Simulation summary

GGA-PBEsol gives Zr₂FeSe₂S₂ (Cm) a net magnetic moment μ of 0.3 Bohr magnetons per atom.

PBE+D3(BJ) predicts that Mo2S3Se (P3m1) has a calculated band gap of 0.7 eV. When Mo2S3Se (alloy, P63/mmc) is measured, the optical gap is 1.79 eV (1 layer, photoluminescence).

GGA-PBE gives ordered Ta₀.₅Nb₀.₅Co₂ (F4̄3m) (spins alternating (001) planes) a net magnetic moment μ of 0.0 Bohr magnetons per atom.

GGA-PBEsol predicts that Fe₂Pd₃Ag₃ (P4mm) (remark: doubtful: it includes the strain energy of another functional's geometry) has a formation energy per atom of 0.1 eV per atom.

GGA-PBEsol predicts that SrPbTi₂O₆ (Fm3̄m) has a compression modulus of 188 GPa.

PW91 predicts that an isolated sheet of tungsten(IV) telluride has an ionization potential of 4.8 eV.

HSE06@PBE gives TlInSeTe (Ima2) (+2% biaxial strain in the (010) plane, other dimensions held) a calculated band gap of 0.9 eV.

GGA-PBE predicts that ordered Mg₀.₂₅Cd₀.₇₅S₀.₇₅Se₀.₂₅ (R3m) has an electron band mass of 0.13 m0.

GGA-PBE gives HfSi₃C₄ (P3m1) (remark: without LO-TO splitting) a highest optical phonon frequency at Γ of 858 1/cm.

rev-vdW-DF2 gives ditantalum silicide (Fm3̄m) an average volume per atom of 18 Å³ per atom.

DFT-LDA predicts that ScInO₃ (P6₃/mmc) has an average volume per atom of 12 Å³ per atom.

rVV10 gives HfSiCSn (P3m1) an average volume per atom of 18 Å³ per atom.

GGA-PBEsol gives osmium monosilicide (P6₃/mmc) (started as wurtzite) a formation energy per atom of 0.5 eV per atom. When OsSi (P213) is measured, the formation enthalpy is -65.2 kJ/mol (298 K).

PBE+D3(BJ) predicts that WZ indium monoarsenide (remark: doubtful) has a Voigt–Reuss–Hill shear modulus of 23.18 GPa, a Hill Young's modulus E_H of 60.81 GPa, an elastic modulus C11 of 86.41 GPa, an elastic modulus C12 of 43.76 GPa, an elastic modulus C13 of 29.40 GPa and an elastic modulus C33 of 105.8 GPa. When InAs (F-43m) is measured, the Young's modulus is 74 GPa. When InAs (zincblende, F-43m) is measured, the shear modulus is 31.4 GPa (isotropic polycrystal average).

MACE-MPA-0 (machine-learned potential) gives Cd₆TeS₃Se₂ (Cm) an average volume per atom of 29 Å³ per atom.

GFN1-xTB (tight binding) gives AlAs (Pa-3) a compression modulus of 67 GPa. As measured, AlAs (zincblende, F-43m) has a bulk modulus of 77 GPa.

GGA-PBEsol gives ordered Ba₀.₅Sr₀.₅ZrO₃ (P4/mmm) an elastic modulus C33 of 333.8 GPa, an elastic modulus C44 of 77.05 GPa, a Poisson's ratio ν_H in the Hill approximation of 0.257, a longitudinal sound speed in the polycrystalline material of 7.069 km s⁻¹, an aggregate shear-wave velocity V_S of 4.043 km s⁻¹ and a θ_D^el of 550.1 K.

DFT-LDA gives an isolated sheet of ZrSnS₄ (-1% biaxial strain in its plane) an ionization potential of 6.5 eV.

vdW-DF-cx predicts that PtAsCu₆ (Fm3̄m) has a N(E_F) of 0.357 states/eV per atom.

GGA-PBEsol predicts that NbZrCN (P4/mmm) has an average volume per atom of 11 Å³ per atom.

DFT-LDA gives NiAs-type manganese monoselenide (remark: without LO-TO splitting) a highest optical phonon frequency at Γ of 198 1/cm.

PET-OMAD-S (machine-learned potential) gives B2 TiRu (Pm-3m) (-2.4% biaxial strain in the (001) plane) (remark: without LO-TO splitting) a highest optical phonon frequency at Γ of 235 1/cm.

GGA-PBE gives AuAgCd₆ (R3̄m) an average volume per atom of 21 Å³ per atom.

PET-OMat-S (machine-learned potential) gives Ga5As4Sb (R3m) (-1.2% uniaxial strain along [0001]) an average volume per atom of 25 Å³ per atom.

GGA-PBEsol predicts that YSc₆N₇ (C2/m) (-2% biaxial strain in the (010) plane) has an a of 13.70 Å, a cell parameter along the b axis of 3.237 Å, a lattice parameter c of 7.697 Å, a ρ_calc of 4.795 g/cm^3, an average distance from each atom to its closest neighbor of 2.192 Å and a shortest center-to-vertex distance in the Y coordination polyhedron of 2.284 Å.

MACE-MPA-0 (machine-learned potential) gives Hf₂Ti₂C₃N (R3m) (at 12 GPa) an average volume per atom of 11 Å³ per atom.

optB86b-vdW gives AgCuRu₂ (Pmmm) an average DOS within approximately ±0.2 eV of the Fermi level of 1.260 states/eV per atom and a Fermi velocity averaged over the Fermi surface of 3.269 10⁵ m/s.

DFT-LDA gives ordered Ga₀.₅Al₁.₅BN₃ (P3m1) (at 8 GPa) a calculated E_g^dir of 3.986 eV.

GGA-PBEsol predicts that niobium(III) nitride (Fm3̄m) has a ρ_calc of 8.502 g/cm^3, an average distance from each atom to its closest neighbor of 2.186 Å, an a of 4.371 Å and a mean bond length between the Nb site and its 6 nearest neighbours of 2.186 Å. In the lab, it shows a density of 8.4 g/cm³ (fcc, 298 K) and a = 4.388 Å (δ, NaCl type, N-deficient, NbN0.88-NbN0.98).

GFN1-xTB (tight binding) predicts that Mo3ReS8 (Pmm2) (+0.8% biaxial strain in the (010) plane) (remark: doubtful: it relaxed to a cell whose proportions differ from the given one's by over 8%) has an average DOS within approximately ±0.4 eV of the Fermi level of 0.278 states/eV per atom, an elastic strain energy of 1.236 meV/atom and an avg. in-plane stress (+ = tension) of 1.405 GPa.

GGA-PBE gives rocksalt zirconium(III) nitride an average volume per atom of 12 Å³ per atom. Experimentally, it has a volume of 11.99 Å³/atom (diffraction).

GGA-PBEsol gives an isolated sheet of gallium monosulfide (remark: doubtful) a hole effective mass (harmonic mean over directions) of 3.419 m0.